Compound & Space group & Case & Theory & Remark & Theoretical bandgap energy [eV] & observed \\
\hline
Pb4CGe3 & P-4m2 & - & HSE & - & 0.0 & - \\
SnCl2 & C2/m & +2.4% biaxial strain in the (100) plane, other dimensions held & DD-RSH-CAM & - & 3.4 & unstrained SnCl2 (Pnma): band gap = 3.9 eV (300 K, diffuse reflectance) \\
SrIrIn2 & Cmcm & - & v2-sregTM & - & 0.0 & - \\
GaAl3N4 & P3m1 & at a pressure of 20 GPa & GGA-PBEsol & - & 3.9 & Al0.75Ga0.25N (alloy, wurtzite, P63mc): band gap = 5.25 eV (film, 300 K, deep-UV photoluminescence) \\
Sr4SnPbO8 & C2/m & - & HSE & - & 3.4 & - \\
Ca3Cd2Sb4 & C2/m & - & GAM & - & 0.0 & - \\
K3SbTe4 & I-43m & - & r²SCAN & - & 0.7 & - \\
ZnTi5 & P-6m2 & - & LDA & - & 0.0 & - \\
Be2CdZn3Te6 & P3m1 & - & LDA & - & 1.4 & - \\
TiTaCoAl5 & P4/mmm & - & WC & not the ground state & 0.0 & - \\
MgCdPbZnSe4 & I-4 & ε_[110] = +1%, uniaxial & HSE & - & 1.9 & - \\
BTe & P-3m1 & - & LDA & - & 1.6 & - \\